Simulation summary

PBE gives L10 NiPt (P4/mmm) (remark: doubtful) a cell volume per atom of 13 Å³/atom.
PBE predicts that Ag2Cu3NiSn2 (Pm) has a cell volume per atom of 16 Å³/atom.
PBEsol gives full-Heusler MnFe2Si (uniaxial strain ε = +1% along [111]) a cell volume per atom of 11 Å³/atom. Experimentally, unstrained MnFe2Si (Fm-3m) has a volume of 10.92 Å³/atom (diffraction).
vdW-DF-cx predicts that Zr3CN2 (C2/m) has a cell volume per atom of 12 Å³/atom.
r2SCAN gives Hf2TiCN2 (P-3m1) a cell volume per atom of 11 Å³/atom.
PBEsol predicts that Ga3AlN2P2 (Cm) has a cell volume per atom of 15 Å³/atom.
GFN1-xTB (tight binding) predicts that ordered Ga0.4Al0.6P (I-4m2) has a cell volume per atom of 22 Å³/atom.
PBE predicts that rhombohedral silver bismuth diselenide (uniaxial strain ε = +3% along [0001]) has a cell volume per atom of 26 Å³/atom. Experimentally, unstrained AgBiSe2 (R-3m) has a volume of 24.77 Å³/atom (diffraction).
PBE gives In2WO6 (P42/mnm) a cell volume per atom of 13 Å³/atom.
PBE predicts that Pd3Ag3Sn2 (Pmm2) has a cell volume per atom of 18 Å³/atom.
PET-OMAD-S (machine-learned potential) gives InAlNAs (P3m1) a cell volume per atom of 19 Å³/atom.
PBEsol gives ordered In0.6Ga0.4Sb (Cm) (uniaxial strain ε = -1.2% along [100]) a cell volume per atom of 32 Å³/atom.
PBE gives MnAlSn (P4/nmm) a cell volume per atom of 18 Å³/atom.
PET-MAD-S 1.6 (machine-learned potential) gives ordered Ga0.5Al0.5P (P-4m2) (pressurized to 3 GPa) a cell volume per atom of 20 Å³/atom.
PBEsol gives CsRbSnF6 (P-3m1) (P-3m1 order with 100% unlike pairs) a cell volume per atom of 18 Å³/atom.
PET-OMat-S (machine-learned potential) predicts that Mo3Ru3Co (R3m) (+3% biaxial strain in the (0001) plane) has a cell volume per atom of 15 Å³/atom.
PBE gives bixbyite aluminum(III) oxide (Ia-3) a cell volume per atom of 9 Å³/atom. When Al2O3 (R-3c) is measured, the volume is 8.53 Å³/atom (diffraction).
PET-MAD-S 1.6 (machine-learned potential) predicts that Cs2Pb2Cl3Br3 (P-4m2) (+1% biaxial strain in the (001) plane) has a cell volume per atom of 40 Å³/atom.
PET-OMAD-S (machine-learned potential) predicts that Sn2Si4C5Ge (Pm) (uniaxial strain ε = -2.4% along [100]) has a cell volume per atom of 13 Å³/atom.
PBE gives monoclinic HfO2 (P21/c) (-1.5% biaxial strain in the (100) plane) a cell volume per atom of 12 Å³/atom. Measurements on unstrained HfO2 (P21/c) find a volume of 11.53 Å³/atom (diffraction).
PET-MAD-S 1.6 (machine-learned potential) predicts that KLaTi2O6 (Amm2) (remark: doubtful) has a cell volume per atom of 12 Å³/atom.
SCAN predicts that ordered Ge0.75Si0.25 (P3m1) has a cell volume per atom of 22 Å³/atom.
SevenNet-0 (machine-learned potential) predicts that CeRu2Si2 (I4/mmm) ((001) plane strained biaxially by -1%) has a cell volume per atom of 17 Å³/atom. When unstrained CeRu2Si2 (I4/mmm) is measured, the volume is 17.15 Å³/atom (diffraction).
LDA gives MnNiGa2 (Fm-3m) a cell volume per atom of 12 Å³/atom.
SevenNet-0 (machine-learned potential) gives CuSeO4 (Cmcm) (-0.75% uniaxial strain along [100]) a cell volume per atom of 13 Å³/atom.
PBE gives CuZnGe2O6 (R3) a cell volume per atom of 10 Å³/atom.
PBE gives TiNbRu2 (P4/mmm) (-2.25% uniaxial strain along [110]) a cell volume per atom of 15 Å³/atom.
r2SCAN predicts that yuanjiangite (AuSn) has a cell volume per atom of 23 Å³/atom. When it is measured, the volume is 22.35 Å³/atom (diffraction).
PET-MAD-S 1.6 (machine-learned potential) predicts that ordered Mg0.75Cd0.25F2 (Pm-3m) has a cell volume per atom of 11 Å³/atom.
PBEsol gives BaPtSi3 (I4mm) (uniaxial strain ε = -0.5% along [001]) a cell volume per atom of 19 Å³/atom.
PET-OMat-S (machine-learned potential) predicts that WTiV2O8 (P2/m) (at 8 GPa) (remark: doubtful: it relaxed to a cell whose proportions differ from the given one's by over 8%) has a cell volume per atom of 11 Å³/atom.
PBEsol gives ordered Ta0.25Nb0.75 (Pm-3n) a cell volume per atom of 18 Å³/atom.